RhPdZnAl [P4mm] (at 12 GPa) was studied in HISS, where its theoretical VBM–CBM gap equals 0.00 eV. ordered CaMgAu₂Al₀.₅Ga₀.₅ [C222] (ε_biax = -4.5% in the (010) plane) was studied in rev-vdW-DF2, where its theoretical VBM–CBM gap equals 0.00 eV. ordered Zr₀.₅Ti₀.₅GeO₄ [Immm] was studied in LDA+U, where its theoretical minimum direct band gap equals 1.301 eV. LaAg2Al2 [I4/mmm] was studied in PBEsol, where its V/N equals 20.9 Å^3/atom. Hf₂GeN₄ [I4̄2d] (ε_[001] = -1.2%, uniaxial) was studied in PBEsol (remark: without LO-TO splitting), where its maximum zone-center phonon frequency (no LO-TO splitting) equals 782 cm⁻¹. Within LDA, Ti₄ZnAlN₂ [P6̄m2] is found to have an E_f of -1.46 eV per atom. Cd₄Hg₂S₄TeSe [P1] was studied in PET-MAD-S 1.6 (machine-learned potential), where its E_f equals -0.57 eV per atom. MnCoAl₄ [P4/mmm] was studied in r2SCAN, where its DOS near EF (about ±0.4 eV) equals 0.267 states/eV per atom, its spin polarization near EF equals -58.17 %, its highest Γ-point phonon frequency of the simulation cell equals 455.7 cm⁻¹ and its highest spin magnetic moment among all atomic sites equals 1.043 μ_B. Pd₃Cu₅ [Cmmm] (ε_[001] = +2.4%, uniaxial) was studied in PBEsol, where its V/N equals 12.7 Å^3/atom. Measurements on BeO (wurtzite, P63mc) find a band gap of 10.6 eV. Within evGW0@PBEsol, BeO [P42/mnm] is found to have a theoretical VBM–CBM gap of 10.26 eV. Within OFR2, PdAuIn4 [P4/mmm] is found to have a DOS near EF (about ±0.2 eV) of 0.337 states/eV per atom. Within HSE06, SnMoS₄ [Cm] (constrained to the SnMoSe₄ lattice) is found to have a DOS near EF (about ±0.2 eV) of 0.221 states/eV per atom. Within r²SCAN+D3(BJ)-ATM, ordered In₀.₂Al₀.₈Sb [I4̄m2] is found to have a lowest ω_opt(Γ) (< 0 if imaginary) of 42.59 cm⁻¹, an average high-frequency dielectric constant of 10.81 and an orientationally averaged refractive index in the long-wavelength limit of 3.288. ZnGa2SnN4 [I-42m] was studied in PET-OMat-S (machine-learned potential) (remark: without LO-TO splitting), where its maximum zone-center phonon frequency (no LO-TO splitting) equals 626 cm⁻¹. Within PBEsol, MoRu₃Al₂ [P4/mmm] is found to have a bulk modulus B0 of 243 GPa. Within PBEsol, SnHfO₃ [R3m] (initial space group R3c) is found to have an energy relative to the R3m phase of -0.02 meV/atom.